{"formula": "SnGeSe4", "case": "sheet, +1.2% biaxial strain in its plane", "xc": "HSEsol", "EA [eV]": 5.51}
{"formula": "ordered Hf0.75Ti0.25O2", "sg": "P2/m, #10", "case": "at 3 GPa", "xc": "WC", "hole effective mass mh* harmonically averaged over directions [m0]": 1.895}
{"formula": "ordered Sn0.2Si0.8C", "sg": "I-4m2, #119", "case": "at 10 GPa", "xc": "PBEsol", "remark": "doubtful", "mean high-frequency relative permittivity": 7.456}
{"formula": "Hf5Ti3N8", "sg": "C2/m", "case": "+5.4% shear strain between [010] and [001]", "xc": "MS2", "average DOS within approximately ±0.4 eV of the Fermi level [states/eV per atom]": 0.351}
{"formula": "Sc4GaAl3N8", "sg": "Pm, #6", "case": "+2% uniaxial strain along [100]", "xc": "PBEsol", "longest Al bond length in the first coordination shell [Å]": 2.214, "average Poisson strain [%]": -0.406}
{"formula": "Hg4SeTe3", "sg": "P-43m", "xc": "PBE", "remark": "without LO-TO splitting", "highest-frequency Γ mode without LO–TO splitting [cm^-1]": 136}
{"formula": "Cu3Au-type Pt3Mn", "case": "spins ferromagnetic", "experimental value": "Pt3Mn (Pm-3m): volume 14.83 Å³/atom (diffraction)", "xc": "PBE", "volume per atom [Å³ per atom]": 15.2}
{"formula": "WAl3N4", "sg": "P-6m2, #187", "xc": "MACE-MPA-0 (machine-learned potential)", "remark": "without LO-TO splitting", "highest-frequency Γ mode without LO–TO splitting [cm^-1]": 713}
{"formula": "ordered Mg0.6Zn0.4S", "sg": "Immm, #71", "case": "-1% uniaxial strain along [010]", "xc": "PBEsol", "remark": "doubtful", "hole effective mass mh* harmonically averaged over directions [m0]": 0.532}
{"formula": "tantalum digermanide (TaGe2)", "sg": "I4/mmm, #139", "case": "+2% uniaxial strain along [100]", "xc": "rev-vdW-DF2", "lowest zone-centre optic mode frequency (negative when imaginary) [cm^-1]": 146.1}
{"formula": "SrAg4PbO4", "sg": "C2, #5", "xc": "PBEsol", "volume per atom [Å³ per atom]": 17.0}
{"formula": "Sb2WO6", "sg": "Aea2, #41", "xc": "LDA", "ΔEf [eV/atom]": -1.99}
{"formula": "LiCoF4", "sg": "P21/c, #14", "case": "spins alternating (001) planes", "xc": "HSEsol", "theoretical band gap [eV]": 4.09}
{"formula": "Ca3FeN3", "sg": "P63/m", "xc": "PBEsol", "lattice constant a [Å]": 7.107, "c [Å]": 4.931, "theoretical density [g cm⁻³]": 3.358, "mean NN distance [Å]": 2.045, "smallest first-neighbour distance of calcium [Å]": 2.442, "longest Ca bond length in the first coordination shell [Å]": 2.593}
{"formula": "palladium oxide (PdO)", "sg": "F-43m, #216", "xc": "PBEsol", "remark": "doubtful: a missing or small moment may come from starting with too little spin, or none", "E − E(P42/mmc) [meV per atom]": 678.6}
{"formula": "Bi2Te3", "case": "sheet", "xc": "PW91", "ionization potential (IP) [eV]": 5.44}